Calculated properties

With PET-OMAD-S (machine-learned potential), we obtain for trigonal ordered Sn0.5Ge0.5 (space group P3m1, trigonal) (biaxial ε∥ = +2%, (0001) plane) a volume per atom of 29.5 Å^3/atom. With DFT-PBEsol, we obtain for orthorhombic V2F (vanadium fluoride) (space group Fmmm, orthorhombic) a volume per atom of 11.9 Å^3/atom. Calculations on trigonal ordered In0.5Ga0.5As (space group P3m1, trigonal) (P = 4 GPa) with DFT-PBE yield a volume per atom of 25.0 Å^3/atom. Calculations on rhombohedral ScAlO3 (scandium aluminum oxide) (space group R3c, rhombohedral) (-3.6% [0001] uniaxial strain) with rigid-ion Morse (force field) yield a volume per atom of 9.8 Å^3/atom. As measured, unstrained ScAlO3 (Pnma) has a volume of 9.30 Å³/atom (diffraction). Calculations on orthorhombic Sr2CaMn2O7 (strontium calcium manganese oxide) (space group Cmcm, orthorhombic) with PBE+U yield a volume per atom of 12.2 Å^3/atom. With PET-OMat-S (machine-learned potential), we obtain for orthorhombic ordered In0.5Ga0.5Te (space group I222, orthorhombic) a volume per atom of 31.3 Å^3/atom. Calculations on monoclinic AsGaIn3N3 (space group Pm, monoclinic) with PET-MAD-S 1.6 (machine-learned potential) yield a volume per atom of 17.1 Å^3/atom. With DFT-PBE, we obtain for fluorite O2Zr a volume per atom of 11.2 Å^3/atom. As measured, it has a volume of 11.34 Å³/atom (diffraction). Calculations on stannite-type CdCu2SnTe4 (biaxial ε∥ = -1.2%, (001) plane) with DFT-PBEsol yield a volume per atom of 29.1 Å^3/atom. Calculations on orthorhombic Mg4Zn3O7 (magnesium zinc oxide) (space group Imm2, orthorhombic) (biaxial ε∥ = +2%, (010) plane) with rigid-ion Morse (force field) yield a volume per atom of 9.6 Å^3/atom. Calculations on orthorhombic KLaRu2O6 (potassium lanthanum ruthenium oxide) (space group Amm2, orthorhombic) (biaxial ε∥ = +3%, (001) plane) with r²SCAN+rVV10 yield a volume per atom of 12.4 Å^3/atom. With DFT-r2SCAN, we obtain for beta-tin-type InSb (space group I-4m2) (-0.5% biaxial strain in the (001) plane) a volume per atom of 27.4 Å^3/atom. When unstrained InSb (F-43m) is measured, the volume is 34.12 Å³/atom (diffraction). With DFT-PBE, we obtain for orthorhombic Ca2CuGe (calcium copper germanide) (space group Amm2, orthorhombic) a volume per atom of 25.4 Å^3/atom. With GFN1-xTB (tight binding), we obtain for GeSi2 (space group P3m1) a volume per atom of 22.8 Å^3/atom. Calculations on HfCoNi2Si4 (space group Pm) (+1% uniaxial strain along [100]) with DFT-PBEsol yield a volume per atom of 12.9 Å^3/atom. Calculations on rhombohedral Sb2Te3 (space group R-3m, rhombohedral) with PBE+D3(BJ) yield a volume per atom of 31.5 Å^3/atom. As measured, it has a volume of 31.97 Å³/atom (302 K, diffraction). Calculations on monoclinic AlAs2Bi2Ga3 (space group Pm, monoclinic) (biaxial ε∥ = -1%, (001) plane) with DFT-PBE yield a volume per atom of 28.0 Å^3/atom. Calculations on tetragonal PbTi2SnO6 (lead titanium tin oxide) (space group P4/mmm, tetragonal) (P = 12 GPa) with LDA+U yield a volume per atom of 11.3 Å^3/atom. Calculations on monoclinic GeNi3Pt3Si2 (space group Pm, monoclinic) with DFT-PBEsol yield a volume per atom of 13.0 Å^3/atom. Calculations on hexagonal HgS (mercury sulfide) (space group P6_3mc, hexagonal) with PBEsol+D3 yield a volume per atom of 24.7 Å^3/atom. When HgS (F-43m) is measured, the volume is 25.05 Å³/atom (diffraction). Calculations on ZrGeO4 (space group P-4m2) with DFT (LDA) yield a volume per atom of 10.3 Å^3/atom. In the lab, ZrGeO4 (I41/a) shows a volume of 10.41 Å³/atom (diffraction). With DFT-PBEsol, we obtain for monoclinic GeHfO6Si (space group P2, monoclinic) a volume per atom of 18.0 Å^3/atom. With PET-OMat-S (machine-learned potential), we obtain for tetragonal NbRu a volume per atom of 16.1 Å^3/atom. In the lab, it shows a volume of 15.21 Å³/atom (diffraction). With DFT-PBE, we obtain for orthorhombic F4O2V3 (space group Pmn2_1, orthorhombic) a volume per atom of 11.6 Å^3/atom. Calculations on hexagonal YLaCl6 (yttrium lanthanum chloride) (space group P-6, hexagonal) with DFT-PBE yield a volume per atom of 25.7 Å^3/atom. Calculations on orthorhombic SSe2Sn3 (space group Immm, orthorhombic) with PET-OMat-S (machine-learned potential) yield a volume per atom of 26.8 Å^3/atom. With DFT-r2SCAN, we obtain for orthorhombic ScPb2NbO6 (scandium lead niobium oxide) (space group Pmm2, orthorhombic) a volume per atom of 13.9 Å^3/atom. With DFT-PBEsol, we obtain for tetragonal YInAlN3 (yttrium indium aluminum nitride) (space group I4mm, tetragonal) a volume per atom of 12.0 Å^3/atom. With GFN1-xTB (tight binding), we obtain for rhombohedral GeSi13 (space group R3m, rhombohedral) (-3% [1-100] uniaxial strain) a volume per atom of 21.8 Å^3/atom. With PBEsol+D3(BJ), we obtain for GaBP2 (space group R3m) (+1.6% biaxial strain in the (0001) plane) a volume per atom of 16.0 Å^3/atom. Calculations on trigonal YScN2 (yttrium scandium nitride) (space group P3m1, trigonal) (+2% [0001] uniaxial strain) with DFT-PBE yield a volume per atom of 13.3 Å^3/atom. With DFT-PBE, we obtain for tetragonal SnPb2S3 (tin lead sulfide) (space group I4/mmm, tetragonal) (-1.5% [001] uniaxial strain) a volume per atom of 26.2 Å^3/atom.